DFT results

[HSE] Mn8B3C (space group P422, tetragonal): bulk modulus = 381 GPa
[PET-OMAD-S (machine-learned potential)] L12 Al3Y (remark: without LO-TO splitting): top optical phonon = 288 cm⁻¹
[SevenNet-l3i5 (machine-learned potential)] Ru3Al2Si (space group Cmmm): volume = 13.3 Å³ per atom
[GGA-PBEsol] Ru4V3Hf (space group P4/mmm, tetragonal): net moment = 0.23 μB per atom
[r2SCAN+rVV10] FeMgF6 (space group R-3, rhombohedral), +2.4% biaxial strain parallel to (0001), zero out-of-plane strain: net moment = 0.50 μB per atom
[mBEEF] CoAuLi2O4 (space group Pm, monoclinic) (remark: doubtful: it includes the strain energy of another functional's geometry): energy of formation = -1.26 eV per atom
[GGA-PBEsol] Al2SrBa2As4 (space group C2/m, monoclinic): bulk modulus = 42 GPa
[r²SCAN] PdV2 (space group Fd-3m, cubic): volume = 13.6 Å³ per atom
[r²SCAN] Mg5SrAs4 (space group P-3m1, trigonal): lowest optical phonon at the zone centre (negative if imaginary) = 62.54 cm⁻¹, mean lattice thermal conductivity at 300 K = 2.033 W/(m K), lattice thermal conductivity across the c axis at 300 K = 2.019 W/(m K), lattice thermal conductivity along the c axis at 300 K = 2.062 W/(m K), mean lattice thermal conductivity at 300 K with a single isotope of each element = 2.052 W/(m K)
[HSE] PbCsCO3F (space group P-6m2, hexagonal), (0001)-plane biaxial strain: +1%: strain normal to the (0001) plane = -0.704 %
[r²SCAN] Mg2BiSbO6 (space group R-3): lowest optical phonon at the zone centre (negative if imaginary) = 94.99 cm⁻¹, mean electronic relative permittivity = 4.162, long-wavelength refractive index (mean over directions) = 2.040, birefringence (extraordinary less ordinary index) = 0.185
[HSEsol] ZnPt2ScLa (space group I-4m2, tetragonal), (001)-plane biaxial strain: -1.5%: volume = 20.0 Å³ per atom
[MACE-MPA-0+D3(BJ) (machine-learned potential)] Ca2Sr2IBr7 (space group Cm, monoclinic): bulk modulus = 14 GPa
[r²SCAN] TiZr2HfO8 (space group P-42m, tetragonal), (100)-plane biaxial strain: +0.5%: energy relative to the unstrained cell = 0.738 meV/atom, mean in-plane stress, positive in tension = 2.163 GPa
[PET-OMAD-S (machine-learned potential)] Cu2CaS2 (space group P-3m1, trigonal): volume = 16.5 Å³ per atom
[r2SCAN-L] SnMoTa3P3 (space group Amm2, orthorhombic), keeping the Ta3MoAsP3 lattice: density of states within about 0.2 eV of the Fermi level = 0.381 states/eV per atom
[HSE] In4S2Te3Se (space group P1, triclinic), (010)-plane biaxial strain: -1%: longest distance from Te to its first shell of neighbours = 2.843 Å, strain normal to the (010) plane = 0.803 %
[r²SCAN] CaKP (space group P4/nmm, tetragonal): lattice constant a = 5.018 Å, lattice constant c = 7.479 Å, density = 1.942 g/cm³, mean distance to the nearest neighbour = 2.998 Å
[MACE-MPA-0 (machine-learned potential)] SiSe2 (space group P42/mnm, tetragonal): volume = 23.5 Å³ per atom [experimental value: SiSe2 (Ibam): volume = 28.28 Å³/atom (diffraction)]
[MACE-MPA-0 (machine-learned potential)] LaCuSe2 (space group Pmma), on the lattice of LaCuS2: lowest optical phonon at the zone centre (negative if imaginary) = -40.62 cm⁻¹
[HSE] ordered ZnS0.25Te0.75 (space group I-42m, tetragonal): mean electron mass = 0.14 electron masses
[HSE] Au2YMg2 (space group I4/mmm, tetragonal): density of states within about 0.2 eV of the Fermi level = 0.420 states/eV per atom
[GGA-PBEsol] GaCd2CuO4 (space group I-42m, tetragonal): lowest optical phonon at the zone centre (negative if imaginary) = -81.84 cm⁻¹
[DFT-LDA] Ru9MoNb2 (space group P-3m1, trigonal): volume = 13.9 Å³ per atom